Simulation summary

| crystal | space group | system | method | calculated band gap [eV] | observed |
|---|---|---|---|---|---|
| Tl2Pb2Se3 | C2/m, #12 | (110) surface, slab thickness = 4.1 Å | HISS | 1.97 | - |
| Mg2Sc2Ag3 | R-3m, #166 | (0001) surface, slab thickness = 14.2 Å | r2SCAN+SOC | 0.00 | - |
| Pb4CdTe3S2 | Imm2, #44 | - | DFT-HSE06 | 0.73 | - |
| Ni2As | Fm-3m, #225 | - | SOGGA | 0.00 | - |
| TiW3N4 | Imm2, #44 | (100) surface, slab thickness = 4.3 Å | DFT-PBEsol | 0.00 | - |
| MgCu2SiTeS3 | Pmn21, #31 | - | DFT-HSE06 | 2.32 | - |
| Ag7Cu3 | P4/mmm, #123 | (110) surface, slab thickness = 4.0 Å | DFT-HSE06 | 0.00 | - |
| Hg2SnGeAs4 | I-4, #82 | - | DFT-r2SCAN | 0.00 | - |
| Sc6Te3SeS2 | C2/m, #12 | (010) surface, slab thickness = 5.8 Å | DFT-HSE06 | 0.00 | - |
| La4CoBi2 | I4/mmm | - | HISS | 0.00 | - |
| Sc4AgZn5 | P4/mmm, #123 | (110) surface, slab thickness = 9.3 Å | DFT-HSE06 | 0.00 | - |
| Fe3Ir8 | C2/m | - | DFT-HSE06 | 0.00 | - |
| LaCoC | P21/c, #14 | (010) surface, slab thickness = 12.5 Å | r2SCAN+rVV10 | 0.00 | - |
| YNi2Cu4 | - | (101) slab, roughly 8 angstroms thick, using the ordered phase's crystallographic axes, outermost copper atoms replaced by palladium | DFT-HSE06 | 0.00 | - |
| Hf2Ta2C3 | R3m, #160 | - | r2SCAN+SOC | 0.00 | - |
| Zn3S2Se | P3m1 | (11-20) surface, 7.7 Å film | DFT-r2SCAN | 2.80 | - |
| GeSeTe | C2/m, #12 | 2D slab, 1 monolayer | rVV10 | 0.00 | - |
| Co2AgCu2Al5 | Cm, #8 | - | DFT-PBEsol | 0.00 | - |
| hexagonal LaH3O3 | P63/m, #176 | - | evGW0@r2SCAN | 6.06 | - |
| NbW2Mo3 | Cmmm | - | HSE12s+SOC | 0.00 | - |
| Ti2VMo2 | R-3m, #166 | - | GAM | 0.00 | - |
| SrZnO2 (strontium zincate) | R-3m, #166 | (11-20) surface, slab thickness = 5.7 Å | DFT-HSE06 | 3.44 | SrZnO2 (Pnma): band gap 3.95 eV (nanostructure, optical absorption edge) |
| Ru2SiGe | P21, #4 | - | PBE0 | 1.27 | RuSi0.5Ge0.5 (alloy, P213): band gap 0.2 eV (electrical transport) |
| LiSb3O4Cl2 | Amm2, #38 | (110) surface, slab thickness = 7.5 Å | DFT-HSE06 | 3.73 | - |